{"compound": "Na3BiS4", "space_group": "I-42m", "method": "PET-OMAD-S (machine-learned potential)", "remark": "without LO-TO splitting", "highest zone-center phonon [cm⁻¹]": 321}
{"compound": "Ag1 Ti2", "space_group": "I4/mmm", "method": "GAM", "remark": "without LO-TO splitting", "highest zone-center phonon [cm⁻¹]": 306}
{"compound": "perovskite KZnF₃", "space_group": "Pm3̄m", "method": "GGA-PBEsol", "remark": "without LO-TO splitting", "highest zone-center phonon [cm⁻¹]": 421, "measured": "highest zone-centre phonon 440 cm⁻¹ (cubic perovskite, highest of three infrared-active f1u modes, infrared absorption)"}
{"compound": "S", "space_group": "P3₂21", "system": "+0.75% uniaxial strain along [0001]", "method": "HSE06+D3", "remark": "without LO-TO splitting", "highest zone-center phonon [cm⁻¹]": 522, "measured": "unstrained S (orthorhombic (rhombic), Fddd): highest zone-centre phonon 477 cm⁻¹ (100 K, Raman-active Ag internal mode, Raman scattering)"}
{"compound": "Co6 Ta1 W1", "space_group": "P4/mmm", "method": "MACE-MPA-0 (machine-learned potential)", "remark": "without LO-TO splitting", "highest zone-center phonon [cm⁻¹]": 249}
{"compound": "Co1 Nb4 Pd1 Ti6", "space_group": "I4/mmm", "system": "+0.5% biaxial strain in the (110) plane", "method": "GGA-PBEsol", "remark": "without LO-TO splitting", "highest zone-center phonon [cm⁻¹]": 270}
{"compound": "Cu2 Hg1 Pb1 S4", "space_group": "I4̄2m", "system": "-1% biaxial strain in the (001) plane", "method": "PET-OMat-S (machine-learned potential)", "remark": "without LO-TO splitting", "highest zone-center phonon [cm⁻¹]": 274}
{"compound": "K3SeO4H", "space_group": "P-43m", "method": "r²SCAN+D4", "remark": "without LO-TO splitting", "highest zone-center phonon [cm⁻¹]": 856}
{"compound": "Ag2BiGaSe4", "space_group": "I-4", "system": "on the lattice of Ag2InGaSe4", "method": "PBE0", "remark": "without LO-TO splitting", "highest zone-center phonon [cm⁻¹]": 253}
{"compound": "ZnS", "space_group": "P3m1", "system": "-1.5% biaxial strain in the (10-10) plane", "method": "Stillinger-Weber (force field)", "remark": "without LO-TO splitting", "highest zone-center phonon [cm⁻¹]": 479, "measured": "unstrained ZnS (F-43m): highest zone-centre phonon 277 cm⁻¹ (Raman scattering at room temperature)"}
{"compound": "V4NbC4", "space_group": "I4/m", "method": "r²SCAN", "remark": "without LO-TO splitting", "highest zone-center phonon [cm⁻¹]": 708}
{"compound": "Ba2CdSeO6", "space_group": "Fm-3m", "method": "GGA-PBEsol", "remark": "without LO-TO splitting", "highest zone-center phonon [cm⁻¹]": 675}
{"compound": "Ta4 Ti1", "space_group": "R3̄m", "method": "EAM (force field)", "remark": "without LO-TO splitting", "highest zone-center phonon [cm⁻¹]": 227}
{"compound": "Pd3Zn", "space_group": "Pm-3m", "method": "PET-OMAD-S (machine-learned potential)", "remark": "without LO-TO splitting", "highest zone-center phonon [cm⁻¹]": 227}
{"compound": "Ag2PbSeTe2", "space_group": "Cmc21", "method": "PET-OMat-S (machine-learned potential)", "remark": "without LO-TO splitting", "highest zone-center phonon [cm⁻¹]": 143}
{"compound": "ordered Zn₀.₅Hg₀.₅Te", "space_group": "P3m1", "method": "SevenNet-l3i5+D3(BJ) (machine-learned potential)", "remark": "without LO-TO splitting", "highest zone-center phonon [cm⁻¹]": 175}
{"compound": "As2 Be1 Mg1 P2 Sn2", "space_group": "P1", "system": "+3% biaxial strain in the (001) plane", "method": "GGA-PBEsol", "remark": "without LO-TO splitting", "highest zone-center phonon [cm⁻¹]": 507}
{"compound": "rock-salt NbC", "space_group": "Fm-3m", "method": "r²SCAN", "remark": "without LO-TO splitting", "highest zone-center phonon [cm⁻¹]": 511, "measured": "zone-centre TO phonon 17 THz (zone-centre optical mode, TO and LO not distinguished)"}
{"compound": "Nb5Ni", "space_group": "P4/mmm", "method": "GGA-PBEsol", "remark": "without LO-TO splitting", "highest zone-center phonon [cm⁻¹]": 231}
{"compound": "InVO4", "space_group": "F-43m", "method": "PBEsol+U", "remark": "without LO-TO splitting", "highest zone-center phonon [cm⁻¹]": 978, "measured": "InVO4 (Cmcm): highest zone-centre phonon 918 cm⁻¹ (Raman)"}
{"compound": "WC-type ZrS", "space_group": "P-6m2", "method": "GGA-PBEsol", "remark": "without LO-TO splitting", "highest zone-center phonon [cm⁻¹]": 330}
{"compound": "Cs3 F1 O4 Te1", "space_group": "P4̄3m", "method": "HSE", "remark": "without LO-TO splitting", "highest zone-center phonon [cm⁻¹]": 810}
{"compound": "GaAlP2", "space_group": "R3m", "method": "r²SCAN", "remark": "without LO-TO splitting", "highest zone-center phonon [cm⁻¹]": 457}
{"compound": "Al1 Ta4 W5", "space_group": "P4/mmm", "system": "+0.5% biaxial strain in the (001) plane", "method": "EAM (force field)", "remark": "without LO-TO splitting", "highest zone-center phonon [cm⁻¹]": 264}
{"compound": "Ca2Nb2O7", "space_group": "Cmc21", "method": "HSE", "remark": "without LO-TO splitting", "highest zone-center phonon [cm⁻¹]": 912}
{"compound": "F6 Fe1 Nb1", "space_group": "Fm3̄m", "system": "-1% biaxial strain in the (001) plane", "method": "GGA-PBEsol", "remark": "without LO-TO splitting", "highest zone-center phonon [cm⁻¹]": 575}
{"compound": "ordered W₁.₅Mo₁.₅AlC₂", "space_group": "P3m1", "method": "PET-MAD-S 1.6 (machine-learned potential)", "remark": "without LO-TO splitting", "highest zone-center phonon [cm⁻¹]": 626}
{"compound": "GaSiO3", "space_group": "P-31m", "system": "+1.5% shear strain between [0001] and [11-20]", "method": "r²SCAN+D4", "remark": "without LO-TO splitting", "highest zone-center phonon [cm⁻¹]": 835}
{"compound": "SrAs3", "space_group": "C2/m", "method": "MACE-MPA-0 (machine-learned potential)", "remark": "without LO-TO splitting", "highest zone-center phonon [cm⁻¹]": 197}
{"compound": "Mg1 Sb2 Sr2", "space_group": "Cmc2₁", "system": "-2.4% uniaxial strain along [001], other dimensions held", "method": "GGA-PBEsol", "remark": "without LO-TO splitting", "highest zone-center phonon [cm⁻¹]": 258}
{"compound": "Br1 I2 Sc1", "space_group": "Cm", "method": "LDA", "remark": "without LO-TO splitting", "highest zone-center phonon [cm⁻¹]": 343}
{"compound": "Ta3 W2 Zr1", "space_group": "P4/mmm", "system": "+2% uniaxial strain along [001]", "method": "EAM (force field)", "remark": "without LO-TO splitting", "highest zone-center phonon [cm⁻¹]": 184}